First-principles data

Task: estimate the DFT-r2SCAN result for the neutral point defect V<sub>Yb</sub> in NiSbYb half-Heusler (supercell size: 24 atoms) (remark: doubtful: the cells may be in different spin or electronic states, so their differences needn't come from the stated change).
Answer: near-Fermi-level density of states (DOS, window half-width ≈ 0.4 eV) 0.819 states/eV per atom

Q: What does EAM (force field) give for Mo<sub>3</sub>Ti (space group P2<sub>1</sub>/m)?
A: The atomic volume is 16.0 Å^3/atom.

Q: What does DFT-r2SCAN give for C<sub>4</sub>HfNb<sub>5</sub> (space group C2/m)?
A: The shortest interatomic contact is 2.185 Å.

Task: estimate the DFT-PBEsol result for Al<sub>4</sub>As<sub>4</sub>GaSb (space group I-4m2).
Answer: C13 50.19 GPa, C33 100.1 GPa, C44 46.97 GPa, Poisson's ratio (Voigt–Reuss–Hill average) 0.267, empirical-model Hv 5.595 GPa and v<sub>L</sub> (polycrystal) 5.311 km s⁻¹

Q: What does rVV10 give for Te<sub>8</sub>VZr<sub>3</sub> (space group R-3m)?
A: The near-Fermi-level density of states (DOS, window half-width ≈ 0.4 eV) is 0.506 states/eV per atom, the electron spin polarization in an energy window around E<sub>F</sub> is 42.12 %, the G<sub>Hill</sub> is 10.47 GPa, the E<sub>VRH</sub> is 27.92 GPa, the C11 is 61.46 GPa and the C12 is 17.96 GPa.

Task: estimate the DFT-PBEsol result for Pd<sub>2</sub>SnTi (space group I4/mmm).
Answer: minimum optical phonon frequency ω<sub>min</sub> at the Γ point (imaginary modes negative) 109.6 cm^-1

Task: estimate the DFT-HSE06 result for the (001) surface plane of BCa<sub>2</sub>FN<sub>2</sub> (space group Pnma) (9.9 Å slab).
Answer: E<sub>surf</sub> 0.76 J m-2

Q: What does SevenNet-0 (machine-learned potential) give for InRhRuTi (space group F-43m) (remark: without LO-TO splitting)?
A: The highest Γ-point phonon frequency is 178 cm^-1.

Task: estimate the rMS-RPBEl result for the (101) surface plane of InPd<sub>4</sub>Y<sub>5</sub> (space group P4/mmm) (13.7 Å slab) (remark: doubtful: it includes the strain energy of another functional's geometry).
Answer: E<sub>surf</sub> 1.35 J m-2

Q: What does DFT-r2SCAN give for Cu<sub>4</sub>PtTi (space group F-43m)?
A: The near-Fermi-level density of states (DOS, window half-width ≈ 0.4 eV) is 0.475 states/eV per atom.

Task: estimate the DFT-r2SCAN result for the neutral point defect V<sub>O</sub> (site 2 of 6) in NO<sub>2</sub>SrTa (space group Pm) (30-atom cell, chemical potentials of the pure elements).
Answer: defect formation energy 6.44 eV

Task: estimate the DFT (LDA) result for the neutral point defect N<sub>i</sub> in NpSbSe (space group P4/nmm) (24-atom cell, chemical potentials of the pure elements) (remark: doubtful: it includes the strain energy of another functional's geometry).
Answer: defect formation energy 0.31 eV

Task: estimate the DFT-HSE06 result for the point defect P<sub>N</sub> (next to 2 Si) in Mg<sub>2</sub>N<sub>4</sub>SiSn (space group P222<sub>1</sub>) (doped with 12.5% phosphorus).
Answer: lattice constant a 4.847 Å, b 9.026 Å, lattice parameter c 4.872 Å, average nearest-neighbor distance at the 2-coordinate dopant site 2.169 Å and ΔV/V (per-atom volumes) 9.782 %

Q: What does PET-OMAD-S (machine-learned potential) give for the neutral point defect Zn<sub>Pd</sub> in Pd<sub>2</sub>SrZn (space group C2/m) (36-atom cell, chemical potentials of the pure elements)?
A: The defect formation energy is 0.78 eV.

Q: What does DFT-PBEsol give for Au<sub>4</sub>Si (space group C222<sub>1</sub>)?
A: The formation energy per atom is -0.04 eV/atom.

Q: What does DFT-r2SCAN give for MoPdPt<sub>6</sub> (space group P4/mmm)?
A: The lattice constant a is 3.936 Å, the lattice parameter c is 7.838 Å, the mass density is 18.78 g/cc, the nearest-neighbor distance averaged over all atoms is 2.748 Å and the avg. distance from Mo to its 12 NNs is 2.752 Å.

Q: What does DFT-r2SCAN give for the (10-10) surface plane of Ba<sub>5</sub>Ca (space group P-62m) (6.4 Å slab) (remark: doubtful: the cells may differ in a second way, such as a distortion that only some of them made, so their differences needn't come from the stated change)?
A: The work function is 2.35 eV.

Q: What does DFT-r2SCAN give for the neutral point defect Na<sub>Zn</sub> (site 2 of 3) in KNaO<sub>4</sub>Zn<sub>3</sub> (space group Cm) (supercell size: 27 atoms)?
A: The total spin magnetic moment of the cell is 0.971 Bohr magnetons and the largest atomic spin magnetic moment is 0.288 Bohr magnetons.

Task: estimate the DFT-PBEsol result for a film with its surfaces parallel to the (0001) planes of Co<sub>2</sub>Fe<sub>2</sub>Ge (approximately 12 Å thick, indexed in the ordered unit cell, with Mn on the outermost Fe sites).
Answer: net spin moment 1.53 μ_B/atom

Experiment gives NiWO4 (P2/c) an ordered moment of 2.25 μB (single crystal, for Ni, single-crystal neutron diffraction).
Task: estimate the AK13 result for wolframite nickel(II) tungstate (remark: not the ground state).
Answer: largest atomic spin magnetic moment 1.666 Bohr magnetons

Q: What does DFT (LDA) give for Mo substituting for Ti (next to 8 Al and 4 Ti) in Ti3InAl2 (space group P4/mmm) (1 in 12) (remark: doubtful: it includes the strain energy of another functional's geometry)?
A: The energy of substitution is 0.48 eV.

Task: estimate the DFT-PBEsol result for the (11-20) surface plane of BaP<sub>2</sub>Zr (space group R-3m) (5.9 Å slab).
Answer: near-Fermi-level density of states (DOS, window half-width ≈ 0.2 eV) 0.621 states/eV per atom

Q: What does PET-OMAD-S (machine-learned potential) give for the point defect K<sub>Sr</sub> in Ca<sub>2</sub>Ga<sub>2</sub>Sr (space group P4/mbm) (1 in every 6 substituted)?
A: The energy of substitution is 0.80 eV.

Q: What does DD-RSH-CAM give for the neutral point defect V<sub>Cs</sub> in BrCdCl<sub>2</sub>Cs (space group P4/mmm) (supercell size: 40 atoms) (remark: doubtful)?
A: The total spin magnetic moment of the cell is 1 Bohr magnetons.